{"formula": "MgZnO2", "sg": "No. 12", "xc": "MACE-MPA-0+D3(BJ) (machine-learned potential)", "volume [Å3/atom]": 9.6}
{"formula": "CsKAg2TiTe4", "sg": "No. 28", "xc": "hybrid DFT (HSE06)", "remark": "doubtful: it includes the strain energy of another functional's geometry", "energy relative to the composition-weighted average of Cs2Ag2TiTe4 and K2Ag2TiTe4 in their P42/mcm forms [meV atom⁻¹]": 2.757}
{"formula": "Ba3Si4", "sg": "No. 136", "case": "neutral Ba interstitial, 28-atom cell", "xc": "DFT (PBEsol)", "maximum host-atom displacement [Å]": 1.470}
{"formula": "MoIr", "sg": "No. 187", "case": "(11-20) surface, 6.9 Å film", "xc": "PW91", "average DOS within approximately ±0.2 eV of the Fermi level [states/eV per atom]": 1.108}
{"formula": "AlCu", "sg": "Pmmn", "case": "(001) surface, 20.7 Å film", "xc": "PBE+D4", "average DOS within approximately ±0.2 eV of the Fermi level [states/eV per atom]": 0.320}
{"formula": "AgInS2", "sg": "Pna21", "case": "(110) surface, 10.6 Å film", "xc": "HSE06@PBE", "IP [eV]": 6.62}
{"formula": "B3P2N", "sg": "No. 63", "xc": "hybrid DFT (HSE06)", "theoretical minimum direct band gap [eV]": 0.474}
{"formula": "Ag2PbGeS4", "sg": "No. 39", "expt.": "Ag2PbGeS4 (phase not stated): formation enthalpy -303.6 kJ/mol (298 K, saturated solid solution based on the compound, extrapolated from 240-290 C, EMF)", "xc": "DFT (PBEsol)", "formation energy from the elements [eV per atom]": -0.19}
{"formula": "CdZnSSe", "sg": "No. 26", "case": "(010) surface, 7.0 Å film", "xc": "DFT (r2SCAN)", "⟨d_NN⟩ [Å]": 2.403, "slab thickness between the outermost nuclei [Å]": 5.037, "shortest nearest-neighbor distance [Å]": 2.337}
{"formula": "AgCuS", "sg": "No. 63", "expt.": "volume 18.00 Å³/atom (diffraction)", "xc": "PET-OMat-S (machine-learned potential)", "volume [Å3/atom]": 18.9}
{"formula": "V2MnFe", "sg": "No. 123", "case": "(110) surface, 8.0 Å film", "xc": "DFT (PBEsol)", "remark": "doubtful", "average DOS within approximately ±0.2 eV of the Fermi level [states/eV per atom]": 0.857}
{"formula": "GaAl2N3", "sg": "No. 156", "xc": "PET-OMat-S+D3(BJ) (machine-learned potential)", "volume [Å3/atom]": 10.8}
{"formula": "LiAg2", "sg": "No. 10", "case": "(001) surface, 13.5 Å film", "xc": "DFT-LDA", "vacuum work function [eV]": 3.59}
{"formula": "Ta3Ge2Si4", "case": "(001) film, about 13 Å thick ({0001} on the underlying hexagonal axes), with Pt for the outermost Si", "xc": "DFT (PBEsol)", "vacuum work function [eV]": 4.95}
{"formula": "SnSi3Ge4", "sg": "No. 25", "xc": "WC", "theoretical electronic gap between occupied and empty levels [eV]": 0.199}
{"formula": "GaP", "case": "neutral Ga interstitial, 32-atom cell", "xc": "DFT (PBE)", "remark": "doubtful", "net spin magnetic moment per cell [Bohr magnetons]": 0.012, "maximum site-projected spin moment [Bohr magnetons]": 0.000}
{"formula": "NbW3S8", "sg": "Pmm2", "case": "neutral W vacancy (site 2 of 3), 24-atom cell, from the pure elements", "xc": "revPBE", "remark": "doubtful: it includes the strain energy of another functional's geometry", "formation energy E_f [eV]": 4.85}
{"formula": "ZnHgTe2", "sg": "No. 160", "case": "(11-20) surface, 9.1 Å film", "xc": "r²SCAN+rVV10", "remark": "doubtful: it includes the strain energy of another functional's geometry", "surface formation energy [J m⁻²]": 0.30}
{"formula": "hexagonal CsCdBr3", "case": "(10-10) surface, 19.8 Å film", "xc": "DFT (PBE)", "IP [eV]": 5.84}
{"formula": "GeSn5N8", "sg": "F-43m", "case": "neutral N vacancy (next to 1 Ge and 3 Sn), 28-atom cell", "xc": "DFT (PBEsol)", "remark": "doubtful", "net spin magnetic moment per cell [Bohr magnetons]": 0.405, "maximum site-projected spin moment [Bohr magnetons]": 0.052}
{"formula": "AgSe", "sg": "No. 216", "case": "(110) surface, 4.2 Å film", "xc": "MACE-MPA-0 (machine-learned potential)", "surface formation energy [J m⁻²]": 0.19}
{"formula": "W2Mo2Se3STe4", "case": "two-dimensional structure", "xc": "DFT (PBE)", "ΔE_mix vs. isostructural 2D WMoS2Te2 and 2D WMoSe2Te2 [meV atom⁻¹]": -1.434}
{"formula": "InGaSe2", "sg": "R3m", "case": "sheet, 3 layers", "xc": "revPBE+D3(BJ)", "remark": "doubtful", "IP [eV]": 4.96}
{"formula": "KAg3Se2", "sg": "No. 12", "case": "(110) surface, 4.2 Å film", "xc": "SCAN", "remark": "doubtful: it includes the strain energy of another functional's geometry", "surface formation energy [J m⁻²]": 0.33}